Calculated properties

When B incorporated on the C sublattice (site 2 of 2) in Rb₂PtC₄N₄ in C2/c (1 out of 16) is calculated with HSE06, the calculated max. energy gap near E_F is 1.881 eV, the calculated highest occupied to lowest unoccupied eigenvalue gap is 1.767 eV, the total spin moment per cell is 1 μB and the max. atomic spin moment m_s is 0.386 μB.
When Sb substituting for Se (site 2 of 4) in Mg3Cd3S2Se4 in Cm (1 in 12) is calculated with r2SCAN, the calculated max. energy gap near E_F is 0.769 eV and the calculated highest occupied to lowest unoccupied eigenvalue gap is 0.335 eV.
When P3N5 (amorphous) is measured, the optical gap is 5.1 eV (film, approximate value). When alpha-P₃N₅ in C2/c is calculated with TASK, the calculated max. energy gap near E_F is 4.933 eV and the calculated highest occupied to lowest unoccupied eigenvalue gap is 4.933 eV.
We ran r2SCAN on Cd incorporated on the Al sublattice (site 1 of 5) in Al₅PSb₄ in R3m (1 out of 20) and found that its calculated max. energy gap near E_F is 1.020 eV and its calculated highest occupied to lowest unoccupied eigenvalue gap is 0.000 eV.
When C incorporated on the H sublattice in a sheet of LuHCl (1 out of 8) is calculated with HSE12, the calculated max. energy gap near E_F is 1.252 eV, the total spin moment per cell is 1 μB and the max. atomic spin moment m_s is 0.139 μB.
When a neutral missing S atom (6-fold site) in BaCdS₂ in Pnma (32-atom supercell) is calculated with HSE06, the calculated max. energy gap near E_F is 1.988 eV and the calculated highest occupied to lowest unoccupied eigenvalue gap is 1.988 eV.
When double perovskite MgLa₂TiO₆ is calculated with r2SCANh, the calculated max. energy gap near E_F is 4.640 eV and the calculated highest occupied to lowest unoccupied eigenvalue gap is 4.640 eV.
When neutral interstitial Tl in Na₂AgTlF₆ in R3 (30-atom supercell) is calculated with AM05, the calculated max. energy gap near E_F is 1.223 eV and the calculated highest occupied to lowest unoccupied eigenvalue gap is 0.000 eV.
When neutral antisite Zn on the Sc sublattice (5-fold site) in Sc₂Zn₂O₅ in R3m (36-atom supercell) is calculated with RS-DDH, the calculated max. energy gap near E_F is 3.551 eV, the calculated highest occupied to lowest unoccupied eigenvalue gap is 0.922 eV, the total spin moment per cell is 1 μB and the max. atomic spin moment m_s is 0.440 μB.
When undoped Zn3Ta2O8 (C2/c) is measured, the band gap is 4.5 eV (powder, UV-Vis diffuse reflectance). We ran HSE06 on Co incorporated on the Zn sublattice (site 1 of 2) in Zn₃Ta₂O₈ in C2/c (1 out of 6) and found that its calculated max. energy gap near E_F is 4.513 eV, its calculated highest occupied to lowest unoccupied eigenvalue gap is 4.513 eV, its total spin moment per cell is 3 μB and its max. atomic spin moment m_s is 2.686 μB.
When neutral interstitial Cu in ScCuSnS₃ in P2₁/m (36-atom supercell) is calculated with HSE06 (remark: doubtful: the cells may differ in a second way, such as a distortion that only some of them made, so their differences needn't come from the stated change), the calculated max. energy gap near E_F is 1.651 eV and the calculated highest occupied to lowest unoccupied eigenvalue gap is 0.000 eV.
We ran HSE06 on Os incorporated on the Fe sublattice (site 1 of 3) in Fe₄OF₇ in Imm2 (1 out of 12) and found that its calculated max. energy gap near E_F is 0.586 eV, its calculated highest occupied to lowest unoccupied eigenvalue gap is 0.306 eV, its total spin moment per cell is 3 μB and its max. atomic spin moment m_s is 3.838 μB.